DFT results

With r2SCAN+U, we obtain for Bi2NiO6 (P312) an ε∞ of 9.93, a frequency of the lowest-lying optic mode at the zone centre of 87 cm⁻¹, a highest Γ-point phonon frequency including LO–TO splitting of 600 cm⁻¹ and a mean wavenumber of the polar vibrational modes of 110 cm⁻¹.
Calculations on K₃SbSe₄ (R3c) with HSEsol yield an εs of 8.
With derived from AMSET without the carriers' screening of phonons (r2SCAN's bands fitted to HSE06's, with spin-orbit coupling), and from the phonons' Boltzmann equation (r2SCAN+rVV10), we obtain for Nb₂Se₉ (P1̄) a p-type zT_max at 600 K with κ_lat extrapolated from 300 K of 0.131.
Calculations on Zn4OS3 (P-43m) with a model fitted to full electron-phonon transport (PBEsol, on bands fitted to HSE06's, with spin-orbit coupling) yield a maximum p-type power factor (direction-averaged, from a model fitted to full matrix elements) of 12 μW/(cm K²).
With HSE, we obtain for B₆P (R3̄m) (temperature: 300, grain: 100) a κL along c at 300 K (HSE06, phonon BTE) of 206.14 W/(m·K). Experimentally, it has a thermal conductivity of 0.38 W/(cm K), or 38 W/(m K) (polycrystal, 298 K, impure oligocrystalline sample).
Calculations on antiperovskite Ca3BiN (Pm-3m) with Boltzmann equation in r2SCAN yield a relative coherence contribution to the lattice thermal conductivity at 300 K (BTE, r2SCAN) of 5.38 %, a ratio of largest to smallest principal lattice thermal conductivity at 300 K from the phonon Boltzmann equation at the r²SCAN level of 1.00, a 300 K lattice thermal conductivity (LTC) in the lowest-κ direction from r2SCAN Boltzmann transport calculations of 5.11 W/(m·K), a mean relative phonon linewidth at 300 K (BTE, r2SCAN) of 2.06 %, a directionally averaged lattice thermal conductivity κL at 300 K from the r2SCAN phonon BTE of 5.11 W/(m·K) and an average lattice thermal conductivity at 300 K for a grain size of 50 nm (r2SCAN) of 3.4 W/(m·K).
With r²SCAN, we obtain for Ca₂Pb₃O₈ (C2/m) a formation enthalpy of -1.7 eV/atom.
With HSE, we obtain for ZnIn₂GeN₄ (I4̄2m) a theoretical bandgap energy of 1.5 eV.
Calculations on the (100) surface of SrRhCd (P21/c) with r²SCAN yield a work function of 3.8 eV.
With HSE, we obtain for BaCu₂SnSe₄ (P3₁21) a largest eigenvalue of the κl tensor at 300 K (HSE06 + BTE) of 0.94 W/(m·K).
Calculations on BaCu2GeSe4 (P3121) with AMSET without the carriers' screening of phonons (r2SCAN's bands fitted to HSE06's, with spin-orbit coupling) yield a μp at 900 K from AMSET of 7 cm² V⁻¹ s⁻¹, a maximum p-type power factor at 900 K from AMSET of 6.1 μW/(cm K²), a thermoelectric power from AMSET for 10¹⁹ holes/cm³ at 900 K of 434 μV K⁻¹, a maximum p-type thermoelectric figure of merit at 900 K (assumed κL) of 0.45, a hole drift mobility along the second-best axis at T = 900 K from AMSET of 9 cm² V⁻¹ s⁻¹ and a polar optical phonon scattering rate of holes in the pure crystal at 900 K of 191.6 per ps.
Calculations on AgZnGaSe₃ (Cm) with phonons at Γ and the response to a field (r2SCAN+rVV10) yield a relative permittivity εr (static, AMSET input) of 10.3 and an effective polar phonon frequency in energy units of 28 meV.
Calculations on Hf₄C₂N (C2/m) with the Boltzmann equation for a metal (on r2SCAN's electron-phonon coupling, with PBEsol's spin-orbit correction) yield an electronic mean free path ℓ at T = 300 K from r²SCAN, with any spin–orbit coupling correction included of 6.4 nm, an intrinsic (phonon-limited) resistivity ρe-ph at T = 300 K (r²SCAN plus SOC correction, if any) of 35.19 μΩ·cm, a r2SCAN square-wire resistivity ρ (w = 8 nm, T = 300 K, any SOC correction included) of 53.5 μΩ·cm, a Drude relaxation time at 300 K (r2SCAN, with any spin-orbit correction) of 12.5 fs, a ρ_max/ρ_min over directions (r2SCAN, SOC-corrected where applicable) of 1.26 and a minimum over directions of the phonon-limited resistivity ρ at 300 K (r2SCAN, with SOC correction if any) of 31.40 μΩ·cm.
With r2SCAN, with independent particles, we obtain for ZrPt2Cu (Pmmn) a k (film, λ = 193 nm) of 2.32, a film refractive index at 193 nm of 1.50 and a layer thickness d (OD = 3, λ = 193 nm) of 47 nm.
With r²SCAN, we obtain for MgAl2O4 spinel (Fd-3m) a phonon thermal conductivity κph in the direction where it is highest, from the Boltzmann equation with r2SCAN at 300 K of 35.73 W/(m·K).
With Meep, on r2SCAN, we obtain for hexagonal FeGe an extinction ratio of the wire grid at 248 nm of 32.9 dB and a wire-grid transmittance T at λ = 248 nm of 47 %.
With r2SCAN+U, we obtain for grattarolaite (Fe₃O₃(PO₄)) a K0 of 155 GPa.
With r²SCAN, we obtain for ZrMn6Ga2Sn4 (P6/mmm) a maximum local magnetic moment of 3.63 Bohr magnetons, a μ0M of 1.02 T, an absolute value of the spin polarization at EF of 35 % and an energy of the lowest non-ferromagnetic order relative to the ferromagnetic state of 14 meV per magnetic atom.
With DD-r2SCANH with spin-orbit coupling, we obtain for Zn₂GeTe₄ (I4̄) a DD-r²SCANH direct–fundamental gap difference Eg,dir − Eg of 0.20 eV.
Calculations on garnet-type Ca₃In₂Ge₃O₁₂ with r2SCANh (remark: without LO-TO splitting) yield a highest optical phonon frequency at Γ of 826 cm⁻¹.
Calculations on huntite-type ErAl₃(BO₃)₄ (112̄3) with r²SCAN yield a γ_surf of 1.3 J m⁻².
With r2SCAN+U, we obtain for LiV₄O₁₀ (Pm) an elastic shear modulus of 31 GPa and a Young's modulus of elasticity of 79 GPa.
With HSE, we obtain for HgZnSeS (R3m) a formation enthalpy of -0.6 eV/atom.
With r²SCAN, we obtain for Sc₅SbTe₄ (R3̄m) a logarithmic average phonon frequency ω_log in r2SCAN of 15.6 meV, a λep⟨(ħω)²⟩ with the r²SCAN functional of 100 meV² and a thermodynamic critical field Hc at 0 K of 0 mT.
Calculations on Ba₄GaI₃ (C2/m) with HSE yield a theoretical bandgap energy of 0.0 eV.
With HSE, we obtain for open-framework Si (Si24) (Cmcm) a theoretical bandgap energy of 1.0 eV. Measurements on it find a band gap of 1.29 eV (powder, optical absorption edge).
With r²SCAN, we obtain for Nb₅Ge₃B (P6₃/mcm) an elastic shear modulus of 120 GPa and a Young's modulus of elasticity of 301 GPa.
Calculations on ZrOTe (P4/nmm) with HSE06+D3 yield a directionally averaged lattice thermal conductivity κL of the isotopically pure crystal at 300 K from the HSE06 phonon BTE of 11.73 W/(m·K).
Calculations on HfZrCN (R3m) with r²SCAN yield a crystal density of 9.97 g/cm³, an energy relative to competing phases of 8 meV per atom, a cohesive energy of 7.66 eV/atom and a total DOS at the Fermi energy of 0.23 per eV per atom.
Calculations on MgBe2Te3 (Cc) (temperature: 300) with HSE yield a largest eigenvalue of the κl tensor at 300 K (HSE06 + BTE) of 16.72 W/(m·K), a directionally averaged lattice thermal conductivity κL of the isotopically pure crystal at 300 K from the HSE06 phonon BTE of 18.70 W/(m·K), a relative weight of the four-phonon channel in the scattering of phonons that carry heat, from HSE06-based Boltzmann transport at 300 K of 10.2 %, a cutoff MFP giving half of the total lattice thermal conductivity at 300 K by the BTE with the HSE06 hybrid functional of 133.1 nm, a lattice contribution to the a-axis thermal conductivity at 300 K (HSE06 + BTE) of 16.72 W/(m·K) and a κL along b at 300 K (BTE, HSE06) of 15.44 W/(m·K).
With r²SCAN, we obtain for the (010) surface of Sc4AsTe3 (Cmmm) a γ_surf of 0.5 J m⁻².
Calculations on HfTi2C3 (P-3m1) (spin-orbit: if heavy) with Ziman's formula (on r2SCAN's electron-phonon coupling, with PBEsol's spin-orbit correction) yield a (1/ρ)(dρ/dT) of the phonon-limited resistivity at 300 K in r2SCAN with any SOC correction of 0.529 % per K.